First-principles data

* Zr2Al2TeSe (P4mm): r²SCAN reflectance at 589 nm 58.67 %, refractive index at 589 nm 2.641, extinction coefficient at 589 nm 3.507, refractive index at 193 nm 1.578, extinction coefficient at 193 nm 2.368
* PtCo8Nb3 (P3m1), at 12 GPa: r²SCAN net moment 1.03 μB per atom
* PdNiGe2 (P4mm): SevenNet-l3i5 (machine-learned potential) (remark: without LO-TO splitting) top optical phonon 245 cm⁻¹
* Pb2FeTaO6 (lead ferrotantalate) (Pmm2), -1% uniaxial strain along [001]: r²SCAN (remark: not the ground state) largest spin moment on one atom 4.123 μB [observed: unstrained Pb2FeTaO6 (alloy, R3m): ordered moment = 3.08 μB (for Fe, 10 K, neutron powder diffraction)]
* Ag3Co2Sc3 (P-62m): LDA density of states within about 0.2 eV of the Fermi level 0.613 states/eV per atom
* B1 titanium monocarbide, +0.5% uniaxial strain along [110]: MEAM (force field) energy relative to the unstrained cell 0.298 meV/atom, uniaxial stress, positive in tension 1.761 GPa
* Zn2TlCsP2 (P-3m1): GGA-PBEsol (remark: doubtful: the gap is so narrow that the bands may be inverted) mean electron mass 0.25 electron masses
* Nd2MnO4 (I4/mmm), on the lattice of Nd2CuO4: GGA-PBEsol theoretical band gap 0.00 eV